With GAM, we obtain for γ-TiCu (space group P4/nmm) (remark: without LO-TO splitting) a highest-frequency Γ mode without LO–TO splitting of 311 1/cm.

Calculations on boron nitride (space group P6̄m2) (+0.5% uniaxial strain along [0001]) with GFN1-xTB (tight binding) (remark: without LO-TO splitting) yield a highest-frequency Γ mode without LO–TO splitting of 1255 1/cm. In experiments on unstrained BN (hexagonal, P63/mmc), the highest zone-centre phonon is 1370 cm⁻¹ (Lorentz oscillator parameters from literature infrared data).

Calculations on Ta₂TiCo₉ (space group P3̄m1) (+3% biaxial strain in the (0001) plane) with PET-MAD-S 1.6 (machine-learned potential) (remark: without LO-TO splitting) yield a highest-frequency Γ mode without LO–TO splitting of 277 1/cm.

Calculations on copper(I) phosphide (space group P6₃/mmc) with DFT (PBEsol) (remark: without LO-TO splitting) yield a highest-frequency Γ mode without LO–TO splitting of 348 1/cm.